Computed values

* Rb4GeP4S12 (C2/c): PBE+D3 formation energy from the elements -0.72 eV atom⁻¹
* cementite-type Pd3Si: PBE+D3 formation energy from the elements -0.65 eV atom⁻¹ [experiment: formation enthalpy -252.3 kJ/mol]
* ferroselite (iron diselenide): rVV10 formation energy from the elements -0.30 eV atom⁻¹ [experiment: formation enthalpy -109 kJ/mol (give or take 0.052, at 298 K)]
* Cu2MnIn (Fm-3m): r2SCAN formation energy from the elements -0.06 eV atom⁻¹
* cristobalite-like boron phosphate: revPBE formation energy from the elements -2.13 eV atom⁻¹
* shcherbinaite (vanadium pentoxide): r2SCAN formation energy from the elements -2.48 eV atom⁻¹ [experiment: formation enthalpy -1551 kJ/mol, or -2.296 eV/atom (orthorhombic, 298 K)]
* orthorhombic lanthanum scandate (Pnma): LDA formation energy from the elements -3.89 eV atom⁻¹
* EuLiPSe4 (Ama2): optB86b-vdW formation energy from the elements -0.91 eV atom⁻¹
* reedmergnerite (NaSi3BO8): revTPSS formation energy from the elements -2.67 eV atom⁻¹
* tetragonal perovskite barium titanate: r2SCAN formation energy from the elements -3.41 eV atom⁻¹ [experiment: formation enthalpy -1659.8 kJ/mol, or -3.4405 eV/atom (298 K)]
* Pb2RbBr5 (I4/mcm): B3LYP formation energy from the elements -1.30 eV atom⁻¹
* PbFCl-type strontium fluorochloride: optB88-vdW formation energy from the elements -3.58 eV atom⁻¹
* Cr5Si3 (I4/mcm): vdW-DF3-opt2 formation energy from the elements -0.29 eV atom⁻¹ [experiment: formation enthalpy -64 kcal/mol (298 K)]
* YPtSb (F-43m): revPBE+D3 formation energy from the elements -1.18 eV atom⁻¹
* delafossite cuprous chromite: r2SCAN formation energy from the elements -1.77 eV atom⁻¹ [experiment: formation enthalpy -670.8 kJ/mol (delafossite 3R, powder, 298 K, third-law analysis of literature emf data with measured heat capacity)]
* C15 ZrCo2 (Fd-3m): vdW-DF-cx formation energy from the elements -0.36 eV atom⁻¹ [experiment: formation enthalpy -107 kJ/mol (298 K, direct synthesis calorimetry)]
* Ba3GeS5 (Pnma): MS2 formation energy from the elements -1.79 eV atom⁻¹
* vysotskite (palladium sulfide) (P42/m): r2SCANh formation energy from the elements -0.52 eV atom⁻¹ [experiment: formation enthalpy -77 kJ/mol (tetragonal)]
* Mn3B4 (Immm): BEEF-vdW, with its ensemble's spread formation energy from the elements -0.42 eV atom⁻¹ [experiment: formation enthalpy -236.4 kJ/mol (orthorhombic, 298 K)]
* cattierite (cobalt disulfide): r2SCAN formation energy from the elements -0.46 eV atom⁻¹ [experiment: formation enthalpy -140.2 kJ/mol, or -0.4844 eV/atom (cattierite, 298 K)]
* cubic rubidium borohydride (F-43m): LAK formation energy from the elements -0.49 eV atom⁻¹ [experiment: RbBH4 (Fm-3m): formation enthalpy -246 kJ/mol (298 K)]
* lithium perchlorate (Pnma): PET-OMATPES (a learned potential that was trained on r2SCAN), at its own relaxed structure and not DFT's formation energy from the elements -0.62 eV atom⁻¹ [experiment: formation enthalpy -91 kcal/mol, or -0.658 eV/atom (298 K)]
* chalcopyrite copper indium telluride: r2SCAN, corrected for spin-orbit coupling formation energy from the elements -0.36 eV atom⁻¹ [experiment: formation enthalpy -107.1 kJ/mol]
* Co3Lu (R-3m): BEEF-vdW, with its ensemble's spread formation energy from the elements -0.20 eV atom⁻¹